MACE-MPA-0 (machine-learned potential) gives Ti6InGaO2 in Amm2 an E_f of -1.3 eV per atom. AM05 gives orthorhombic silver difluoride in Pbcn, No. 60 (remark: doubtful: it includes the strain energy of another functional's geometry) an E_f of -1.1 eV per atom. In experiments on AgF2 (Pbca), the formation enthalpy is -360.1 kJ/mol (at 298 K, from a thermochemical table). PET-OMAD-S (machine-learned potential) gives monoclinic Ca3Cu3Ga6SnSi2 in C2, No. 5 an E_f of -0.4 eV per atom. PBEsol+D3(BJ) predicts that trigonal AuCu5Sn6 in P-3m1, No. 164 has an E_f of -0.1 eV per atom. DFT-HSE06 gives MgNiO3 in Pnma (remark: doubtful: it includes the strain energy of another functional's geometry) an E_f of -1.4 eV per atom. DFT-r2SCAN predicts that monoclinic ordered LiTe0.5S1.5 in P2_1/c, No. 14 (remark: doubtful: it includes the strain energy of another functional's geometry) has an E_f of -0.8 eV per atom. DFT (LDA) predicts that monoclinic SnTiNb2S8 in C2, No. 5 (remark: doubtful: it includes the strain energy of another functional's geometry) has an E_f of -1.0 eV per atom. DFT-PBEsol predicts that triclinic Zn2Sn2PBi2Sb in P1, No. 1 has an E_f of 0.0 eV per atom. HSE06+D3(BJ) gives a sheet of HfVS2Se2 in Cm (1 layer) (remark: doubtful: it includes the strain energy of another functional's geometry) an E_f of -1.1 eV per atom. BLYP gives YScAlInN4 in P2/m (remark: doubtful: it includes the strain energy of another functional's geometry) an E_f of -1.0 eV per atom. DFT-PBEsol gives orthorhombic TiTaNi2Al3Si in Pmm2, No. 25 an E_f of -0.4 eV per atom. MACE-MPA-0 (machine-learned potential) gives trigonal KGeO6I in P312, No. 149 an E_f of -1.3 eV per atom. MACE-MPA-0 (machine-learned potential) gives ZnGeSbAs in I212121 an E_f of -0.1 eV per atom. DFT-PBEsol predicts that monoclinic HfTi2CrC4 in C2/m, No. 12 has an E_f of -0.6 eV per atom. DFT-PBEsol predicts that orthorhombic RuPt3Cu2Al2 in Fmmm, No. 69 has an E_f of -0.5 eV per atom. DFT (LDA) gives orthorhombic MoCS in Cmc2_1, No. 36 (remark: doubtful: it includes the strain energy of another functional's geometry) an E_f of 0.2 eV per atom. SevenNet-l3i5 (machine-learned potential) predicts that RuCoGa2 in Fm-3m has an E_f of -0.3 eV per atom. DFT-PBEsol predicts that NaPbIrH6 in F-43m has an E_f of -0.2 eV per atom. DFT-HSE06 predicts that trigonal In2Ga4PSb5 in P3m1, No. 156 (remark: doubtful: it includes the strain energy of another functional's geometry) has an E_f of -0.2 eV per atom. DFT (LDA) predicts that orthorhombic Al2BiSbO8 in Cmmm, No. 65 (remark: doubtful: it includes the strain energy of another functional's geometry) has an E_f of -2.2 eV per atom. DFT-HSE06 predicts that monoclinic MoWNi4Si6 in Pm, No. 6 (remark: doubtful: it includes the strain energy of another functional's geometry) has an E_f of -0.5 eV per atom. DFT-HSE06 gives W2MoCrC4 in P-62m (remark: doubtful: it includes the strain energy of another functional's geometry) an E_f of 0.2 eV per atom. r2SCAN+D3(BJ) gives monoclinic ordered Al0.75In0.25Se in Cm, No. 8 an E_f of -0.8 eV per atom. DFT-r2SCAN gives monoclinic PtPd3P in C2/m, No. 12 an E_f of -0.4 eV per atom.